Simulation summary

Within r2SCAN+D3(BJ), NiPtSe4 [C2/m] (with the lattice vectors of PtNiS4) (remark: without LO-TO splitting) is found to have a highest Γ-point phonon frequency of 297 cm-1.
GaRhS [Pmn21] was studied in HISS, where its calculated E_gap equals 1.0 eV.
Within DFT (PBEsol), ordered In0.5Al0.5P0.5Sb0.5 [P2221] is found to have a Debye temperature Θ_D from the average sound velocity of 282.3 K.
Within vdW-DF2, ZnCd3Te4 [Amm2] (remark: doubtful: the gap is so narrow that the bands may be crossed or inverted) is found to have a calculated direct band gap of 0.063 eV.
Within DFT (PBEsol), Ni2VSi2 [I4/mmm] is found to have a calculated E_gap of 0.0 eV.
Within DFT-LDA, WZnF6 [P312] is found to have an arithmetic mean of the Voigt and Reuss shear moduli of 26.16 GPa, a polycrystalline Young's modulus (Hill) of 70.38 GPa, a stiffness matrix element C11 of 90.70 GPa, a stiffness matrix element C12 of 59.05 GPa, a stiffness matrix element C13 of 66.91 GPa and a stiffness matrix element C33 of 131.9 GPa.
In experiments on unstrained AgK2Sb (C2221), the volume is 33.97 Å³/atom (diffraction). AgK2Sb [Cmcm] (-0.75% uniaxial strain parallel to [100]) was studied in r2SCAN+SOC, where its V/N equals 34 A^3/atom.
In experiments on BaFeO3 (Pm-3m), the saturation moment per atom is 0.7 μB (cubic perovskite, powder, in a saturating field, magnetisation). Within BLYP, cubic BaFeO3 [Pm-3m] is found to have a net spin moment of 0.7 Bohr magnetons per atom.
Within LAK, Al2GaAs2Sb [I-4m2] is found to have a calculated direct band gap of 1.737 eV.
IrLi3O4 [Cmmm] was studied in HSE06 hybrid DFT (remark: not the ground state), where its net spin moment equals 0.2 Bohr magnetons per atom.
Within r2SCAN meta-GGA, In2CdSe4 [I-42m] is found to have a V/N of 29 A^3/atom.
Within HSE06 hybrid DFT, Ba4P2S [Cmce] is found to have a largest normal-mode wavenumber at the simulation cell's Brillouin-zone center of 288.6 cm-1.
WNbTe4 [P2/m] was studied in r2SCAN+rVV10, where its B_0 equals 36 GPa.
Within LDA (VWN), PbSrBa2Se4 [P2/m] (remark: doubtful) is found to have an electron band mass of 0.44 m_0.
Within HSE06 hybrid DFT, SnCdPb2Se4 [R-3m] is found to have a calculated E_gap of 0.6 eV.
Within DFT-LDA, PdIn2 [Fm-3m] is found to have a formation energy of -0.4 eV atom⁻¹.